Simulation summary

1. Sn$_2$Si$_4$C$_3$Ge$_3$ (Cm): SCAN D(E) averaged from about 0.4 eV below to about 0.4 eV above E$_F$ 0.138 states/eV per atom
2. Ag$_2$S (Cmcm), -0.5% (001) biaxial strain: RPBE atomic volume 23 Å3/atom [measured: unstrained Ag2S (P21/c): volume 18.93 Å³/atom (diffraction)]
3. Pt8Ge3Si5 (Pm), +1% biaxial strain in the (001) plane, other dimensions held: PBEsol mean nearest-neighbour (NN) spacing 2.452 Å, shortest bond length from Ge to its first coordination sphere 2.495 Å, longest Ge bond length in the first coordination shell 2.978 Å
4. Nb$_3$TiN$_4$ (P$\bar{6}$m2): PBE D(E) averaged from about 0.2 eV below to about 0.2 eV above E$_F$ 0.352 states/eV per atom
5. W$_3$MoO$_{12}$ (I4mm), -2% (001) biaxial strain: PET-OMAD-S (machine-learned potential) atomic volume 14 Å3/atom
6. Ga$_5$P$_2$As$_2$Sb (Cm), -1.5% (001) biaxial strain: MACE-MPA-0 (machine-learned potential) ΔE vs. the undeformed cell 3.710 meV/atom, average in-plane stress (σ$_{xx}$ + σ$_{yy}$)/2 (tensile > 0) -1.707 GPa
7. GeBeSeTe (P$\bar{6}$m2): rev-vdW-DF2 atomic volume 27 Å3/atom
8. CdInAlO4 (Imma), +4.5% biaxial strain in the (001) plane, other dimensions held: MACE-MPA-0 (machine-learned potential) ΔE vs. the undeformed cell 42.15 meV/atom, average in-plane stress (σ$_{xx}$ + σ$_{yy}$)/2 (tensile > 0) 10.91 GPa
9. ordered Sn₀.₅Ge₀.₅TiO₄ (Pmmm), under uniaxial strain of +0.8% in the [001] direction: MACE-MPA-0 (machine-learned potential) ΔE vs. the undeformed cell 0.752 meV/atom, stress along the uniaxial loading direction (positive for tension) 2.720 GPa
10. Au$_3$Pb (Pmmn): PET-MAD-S 1.6 (machine-learned potential) E$_{form}$ 0.0 eV/atom
11. CaHfPd4P4 (C2/m): r2SCAN D(E) averaged from about 0.2 eV below to about 0.2 eV above E$_F$ 0.264 states/eV per atom
12. Ti$_2$N$_2$O (Cmc2$_1$): PBE G$_H$ 29.64 GPa, E$_{VRH}$ 81.05 GPa, VRH Poisson's ratio 0.367, v$_L$ (polycrystal) 7.119 km s⁻¹, polycrystalline transverse sound velocity 3.262 km s⁻¹
13. K$_5$NaSe$_3$ (P$\bar{6}$2m): PBEsol E$_{form}$ -0.9 eV/atom
14. TaNbO$_5$ (P2/m), uniaxially strained by -0.75% along [010]: PBEsol ΔE vs. the undeformed cell 0.611 meV/atom, stress along the uniaxial loading direction (positive for tension) -0.903 GPa
15. Ir$_2$Sb (Fm$\bar{3}$m): r2SCAN atomic volume 18 Å3/atom
16. Ga$_4$Te$_2$SeS, two-dimensional (2D) nanosheet, both in-plane lattice constants changed by +2.4%: HSE06@PBE (remark: doubtful) VBM depth below vacuum 5.8 eV
17. TaNbW$_5$Mo (R3m), +1.6% (0001) biaxial strain: r2SCAN lattice parameter a 4.597 Å, lattice parameter c 21.84 Å, volumetric mass density 16.06 g cm⁻³, mean nearest-neighbour (NN) spacing 2.703 Å, shortest bond length from Nb to its first coordination sphere 2.727 Å, longest Nb bond length in the first coordination shell 2.825 Å
18. theta-TaN (P-6m2): PBEsol frequency of the lowest Γ-point optical mode (negative values denote imaginary frequencies) 526.4 cm^-1
19. W$_2$SeTe$_3$ (Pm): LDA (remark: doubtful: it includes the strain energy of another functional's geometry) E$_{form}$ -0.2 eV/atom
20. GaAlP$_2$ (P3m1), P3m1 ordering, 12% unlike pairs: RPBE atomic volume 22 Å3/atom
21. MnCo (P$\bar{6}$m2), +3% axial strain along [0001] at fixed cross-section: PBEsol (remark: without LO-TO splitting) highest phonon wavenumber at q = 0 (without LO–TO splitting) 274 cm^-1
22. bcc Fe (Im$\bar{3}$m): LDA magnetization M 2.0 μ_B/atom [measured: saturation moment per atom 2.2 μB (bcc, 0 K)]
23. ice VIII (H2O) (I41/amd), -1% biaxial strain in the (001) plane: PBE+D3(BJ) calculated band gap E$_g$ 5.4 eV [measured: unstrained H2O (ice, P63/mmc): optical gap 7.4 eV (ultraviolet absorption edge)]
24. Ruddlesden-Popper Sr$_2$HfO$_4$ (I4/mmm), uniaxially strained by +2% along [100]: PET-OMAD-S (machine-learned potential) ΔE vs. the undeformed cell 4.320 meV/atom, stress along the uniaxial loading direction (positive for tension) 4.510 GPa